Crystal & Symmetry & System & Functional & Remark & Result & expt. \\
\hline
GeSe$_2$ & P-3m1, no. 164 & - & DFT (PBE) & - & theoretical bandgap 0.00 eV & GeSe2 (amorphous): optical gap 2.2 eV (optical absorption) \\
CaCl$_2$ & Fm-3m, no. 225 & - & DFT (PBE) & - & formation energy per atom -2.40 eV per atom & CaCl2 (Pnnm): formation enthalpy -795.4 kJ/mol, or -2.748 eV/atom (quoted from a thermochemical compilation) \\
NaLiTaNbO$_6$ & R3, no. 146 & neutral Nb antisite on the Na site (Nb$_{Na}$), 40-atom supercell, elemental reference states & DFT (r2SCAN) & - & formation energy 3.08 eV & - \\
MgCdZn2S4 & R3m & - & DFT (PBEsol) & - & directional harmonic mean hole mass ⟨1/m$_h$*⟩⁻¹ 0.497 m_e; arithmetic mean of the Voigt and Reuss shear moduli 23.37 GPa; aggregate Young's modulus Y (VRH) 62.84 GPa; elastic modulus C$_{11}$ 99.81 GPa; elastic modulus C$_{12}$ 52.12 GPa & - \\
WSiC$_2$ & P6$_3$mc, no. 186 & - & PET-MAD-S 1.6 (machine-learned potential) & - & average volume per atom 11.4 Å^3/atom & - \\
CdSc$_2$S$_4$ & I-4, no. 82 & Zn at the Sc position (Zn$_{Sc}$) (site 2 of 2), sublattice concentration 1/10 & DFT (r2SCAN) & doubtful: it includes the strain energy of another functional's geometry & substitution energy E$_{sub}$ 4.54 eV & - \\
LiHf$_2$Rh$_4$In & R-3m, no. 166 & - & DFT (PBEsol) & - & density of states within about 0.4 eV of the Fermi energy 0.294 states/eV per atom & - \\
(010)-oriented monoclinic Cu$_2$GeS$_3$ surface & - & 16.7 Å slab & DFT (r2SCAN) & - & average nearest-neighbor distance 2.235 angstrom; film thickness measured between the outermost atomic centers 15.45 angstrom; smallest interatomic separation 2.174 angstrom & - \\
In2AlNP2 & P3m1 & (11-20) surface, 3.8 Å film & DFT (PBEsol) & - & theoretical bandgap 1.82 eV & - \\
fluorite-type LuH$_2$ & - & Ta at the Lu position (Ta$_{Lu}$), sublattice concentration 1/8 & DFT-LDA & - & density of states within about 0.4 eV of the Fermi energy 0.213 states/eV per atom & - \\
SnPb$_3$O$_4$ & I4mm, no. 107 & - & DFT-LDA & doubtful: it includes the strain energy of another functional's geometry & formation energy per atom -1.44 eV per atom & - \\
(010)-oriented CoNiGeSi surface & Pmn2$_1$, no. 31 & 10.5 Å slab & DFT (PBEsol) & - & E$_{vac}$ − E$_F$ 4.79 eV & - \\
In$_3$P$_2$As & I4/mmm, no. 139 & - & WC & - & density of states within about 0.4 eV of the Fermi energy 0.500 states/eV per atom & - \\
BaCaAl$_8$ & Cmmm, no. 65 & - & DFT-LDA & doubtful: it includes the strain energy of another functional's geometry & formation energy per atom -0.22 eV per atom & - \\
In$_4$P$_2$AsSb & Pmm2, no. 25 & - & DFT (PBEsol) & doubtful & arithmetic mean of the Voigt and Reuss shear moduli 26.56 GPa; aggregate Young's modulus Y (VRH) 68.88 GPa; Poisson's ratio (Hill) 0.296; Vickers hardness (empirical model) 4.011 GPa; longitudinal acoustic velocity (polycrystalline average) 4.171 km s⁻¹; polycrystalline shear wave velocity 2.243 km s⁻¹ & - \\
(0001)-oriented Cu$_3$Sn surface & P6$_3$/mmc, no. 194 & 8.5 Å slab & rSCAN & doubtful: it includes the strain energy of another functional's geometry & surface energy per unit area 1.00 J/m2 & - \\